Simulation summary

Crystal; Space group; System; Method; Remark; Result; experiment
Hf3WC4; Pm-3m, #221; -; MACE-MPA-0 (machine-learned potential); without LO-TO splitting; highest zone-center phonon frequency 612 cm-1; -
InTe; -; freestanding sheet; LDA; -; electron affinity 4.39 eV; -
ordered Sn0.5Ge0.5Se; R-3m, #166; +1.5% (11-20) biaxial strain; PBE; -; "lattice constant a 4.171 Å; lattice constant c 20.64 Å; density 5.663 g/cm³; mean distance to the nearest neighbour 2.902 Å; shortest distance from Ge to its first shell of neighbours 2.866 Å; longest distance from Ge to its first shell of neighbours 2.903 Å"; -
VSiC2; P3m1, #156; -; PBEsol; -; "density 3.959 g/cm³; mean distance to the nearest neighbour 1.897 Å; lattice constant a 3.107 Å; lattice constant c 10.34 Å; mean distance from the V site to its 4 nearest neighbours 1.938 Å"; -
In2AlGaP3As; Pmm2; at 1 GPa; PBE; -; "lattice constant a 4.069 Å; lattice constant b 8.115 Å; lattice constant c 5.773 Å; density 4.305 g/cm³; mean distance to the nearest neighbour 2.447 Å; shortest distance from In to its first shell of neighbours 2.542 Å"; -
2H-AgInO2; -; -2% (0001) biaxial strain; PET-OMAD-S+D3(BJ) (machine-learned potential); without LO-TO splitting; highest zone-center phonon frequency 664 cm-1; unstrained AgInO2 (3-layer polytype, R-3m): highest zone-centre phonon 614 cm⁻¹ (powder, Raman)
TeMoO6; P4/mmm, #123; -; PET-MAD-S 1.6 (machine-learned potential); -; bulk modulus 201 GPa; -
PtSe2; -; freestanding sheet; PBE; -; electron affinity 4.27 eV; -
TiSiCSn; Pmn21, #31; -; PBEsol; -; volume 15.2 Å³/atom; -
ZrVMn; Imma, #74; under uniaxial strain of +1.5% in the [010] direction; MACE-MPA-0 (machine-learned potential); doubtful: it relaxed to a cell whose proportions differ from the given one's by over 8%; "energy relative to the unstrained cell 1.686 meV/atom; uniaxial stress, positive in tension 2.379 GPa"; -
Ta3FeS6; P6322, #182; under uniaxial strain of -0.5% in the [0001] direction; r2SCAN; -; "density of states within about 0.4 eV of the Fermi level 0.228 states/eV per atom; spin polarisation near the Fermi level 25.91 %; largest spin moment on one atom 0.906 μB"; -
TiP-type ZrAs; P63/mmc; -; PET-OMat-S (machine-learned potential); -; "elastic constant C44 105.3 GPa; Poisson's ratio (Hill average) 0.269; longitudinal speed of sound in a polycrystal 5.444 km/s; transverse speed of sound in a polycrystal 3.060 km/s; elastic Debye temperature 369.6 K"; -